Computed values

crystal; space group; case; measured; method; remark; result
monoclinic Re2MoS5Se; Cm, No. 8; -; -; SCAN+rVV10; -; calculated bandgap energy 0.33 eV
tetragonal CdPb4Te5; I4/mmm, No. 139; -; -; optB88-vdW; -; calculated bandgap energy 0.23 eV
tetragonal Ti4Cr; I4/m, No. 87; (001) in-plane biaxial strain of +3%; -; DFT (r2SCAN); -; "mean density of states in a window of roughly ±0.2 eV centred on EF 1.282 states/eV per atom; strain energy Es 17.97 meV atom⁻¹; average of the two in-plane principal stresses (tension taken as positive) 5.725 GPa"
orthorhombic Ag3Au3TaNbS8; C222, No. 21; -; -; AM05; -; formation enthalpy -0.39 eV per atom
rhombohedral magnesium telluride (MgTe); R3m, No. 160; -; MgTe (F-43m): band gap = 3.6 eV; DFT-PBEsol; -; calculated direct band gap 2.368 eV
SnPbYI7; Cm; -; -; DFT-PBEsol; -; bulk modulus B 12 GPa
B3 beryllium telluride; -; +0.5% strain applied along the [001] axis; -; DFT (r2SCAN); -; atomic volume 22.7 Å³ per atom
tetragonal NiAu3; I4/mmm, No. 139; -; -; vdW-DF-C09; -; atomic volume 15.5 Å³ per atom
orthorhombic Fr2PdPtH4; Amm2, No. 38; -; -; DFT (r2SCAN); -; "mass density 6.777 g cm⁻³; ⟨dNN⟩ 2.068 Å; lattice parameter a 5.398 Å; b-axis length 5.775 Å; lattice constant c 11.81 Å; average nearest-neighbor distance around Pt (CN = 4) 1.692 Å"
rhombohedral GaAlPAs; R3m, No. 160; -3% strain applied along the [0001] axis; -; DFT (r2SCAN); -; lowest zone-center optical phonon frequency (negative if imaginary) 74.33 cm^-1
Hf3CN; R3m; -; -; DFT-PBEsol; without LO-TO splitting; highest Γ-point phonon frequency 586 cm^-1
trigonal HfZrTi2S8; P3m1, No. 156; -; -; rVV10; -; formation enthalpy -1.55 eV per atom
trigonal GaAl5PAs5; P3m1, No. 156; +2.4% biaxial (0001) strain at constant perpendicular cell length; -; SCAN; -; calculated bandgap energy 1.33 eV
InGa4P4Sb; R3m; -; -; DFT (r2SCAN); -; calculated bandgap energy 0.20 eV
trigonal Zn2MnI6; P-31m, No. 162; -; -; DFT (LDA); doubtful: it includes the strain energy of another functional's geometry; formation enthalpy -0.68 eV per atom
bulk Janus 3R-MoSSe; -; at a pressure of 2 GPa; MoSSe (P3m1): optical gap = 1.78 eV (film, 1 layer, 0 K, photoluminescence of the neutral exciton); vdW-DF2; -; calculated bandgap energy 0.71 eV
tetragonal Y4Rh3Pd; P4/mmm, No. 123; -; -; PET-OMat-S (machine-learned potential); -; formation enthalpy -0.85 eV per atom
orthorhombic zinc orthotitanate (Zn2TiO4); Pbam, No. 55; -; Zn2TiO4 (Fd-3m): formation enthalpy = -1650 kJ/mol (298 K); LAK; doubtful: it includes the strain energy of another functional's geometry; formation enthalpy -2.43 eV per atom
cubic La4Se3O; Pm-3m, No. 221; -; -; DFT (LDA); -; "mean density of states in a window of roughly ±0.4 eV centred on EF 0.528 states/eV per atom; isotropic shear modulus μ (Hill approximation) 44.46 GPa; Hill Young's modulus EH 114.6 GPa; highest phonon frequency at q = 0 for the cell used in the calculation 224.0 cm^-1; VRH Poisson's ratio 0.288; vL (polycrystal) 4.682 km/s"
orthorhombic ZrTiPbO2; Cmcm, No. 63; -; -; DFT (r2SCAN); -; "mass density 7.909 g cm⁻³; ⟨dNN⟩ 2.317 Å; lattice parameter a 5.068 Å; b-axis length 12.27 Å; lattice constant c 5.109 Å; average nearest-neighbor distance around Zr (CN = 4) 2.107 Å"
monoclinic K2NaAu3C6; C2/m, No. 12; -; -; EV93; -; "orientationally averaged electronic relative permittivity εr,∞ 3.997; directionally averaged long-wavelength refractive index 1.999"
tetragonal CsRbH2Br4; I422, No. 97; -; -; WC; -; electron band mass 0.34 m_0
rhombohedral LaCu3; R-3m, No. 166; -; -; DFT (r2SCAN); -; electrical resistivity at 300 K 31.4 μΩ-cm
rhombohedral NbGaBr6; R-3, No. 148; -; -; DFT-PBEsol; -; formation enthalpy -0.92 eV per atom
hexagonal Te2Se; P6_3mc, No. 186; -; -; PET-OMat-S+D3(BJ) (machine-learned potential); -; atomic volume 29.2 Å³ per atom
CuCNTe; R3m; -; -; PBEsol+D3(BJ); -; atomic volume 22.0 Å³ per atom
Ti3In2Al; P4/mmm; -; -; MACE-MPA-0 (machine-learned potential); -; "isotropic shear modulus μ (Hill approximation) 60.14 GPa; Hill Young's modulus EH 151.5 GPa; C11 185.9 GPa; C12 45.08 GPa; C13 82.54 GPa; C33 152.0 GPa"
AuAgZnIn; F-43m; -; -; PBEsol+SOC; -; "mean density of states in a window of roughly ±0.2 eV centred on EF 0.215 states/eV per atom; average Fermi velocity 13.07 10⁵ m/s"
tetragonal CsRbCaCl4; I4mm, No. 107; (001) in-plane biaxial strain of -1.2%; -; AM05; -; calculated bandgap energy 5.09 eV
monoclinic Th4N4Cl3F; Cm, No. 8; -; -; SCAN+rVV10; doubtful: it includes the strain energy of another functional's geometry; formation enthalpy -2.58 eV per atom
monoclinic ZrTiWSi6; P2, No. 3; -; -; SCAN; -; mean density of states in a window of roughly ±0.2 eV centred on EF 0.243 states/eV per atom
orthorhombic BeZnS2; Pmc2_1, No. 26; -; -; vdW-DF3-opt1; doubtful; electron band mass 0.40 m_0